DFT results

Compound & Space group & System & experiment & Method & Remark & Result \\
\hline
Mg3HfTi2N6 & C2/m & - & - & DFT (PBEsol) & - & bulk modulus B 205 GPa \\
Si2Se3S & C2 & - & - & PET-OMAD-S+D3(BJ) (machine-learned potential) & doubtful: it relaxed to a cell whose proportions differ from the given one's by over 8% & bulk modulus B 29 GPa \\
SrHg2Al2 & Fmmm & - & - & AM05 & - & calculated energy band gap 0.00 eV \\
ZrCu2In & Fm-3m & at 8 GPa & ZrCu2In (Fm-3m) at ambient pressure: volume = 16.15 Å³/atom (diffraction) & WC & - & cell volume per atom 15.2 A^3/atom \\